Computed values

When Ga4PAs3 [Pm] is calculated with PET-OMAD-S+D3(BJ) (machine-learned potential), the cell volume per atom is 21 Å^3/atom.

When KMnP (P4/nmm) is measured, the volume is 22.77 Å³/atom (diffraction). We ran DFT (PBE) on KMnP [P4/nmm, No. 129] (remark: not the ground state) and found that its cell volume per atom is 26 Å^3/atom.

When CaO2 [I4/mmm, No. 139] is calculated with PET-MAD-S 1.6+D3(BJ) (machine-learned potential), the cell volume per atom is 12 Å^3/atom.

Experiment gives unstrained YTaO4 (P2/c) a volume of 12.25 Å³/atom (diffraction). We ran DFT (PBE) on YTaO4 [C2/m] (-3% uniaxial strain along [100]) and found that its cell volume per atom is 15 Å^3/atom.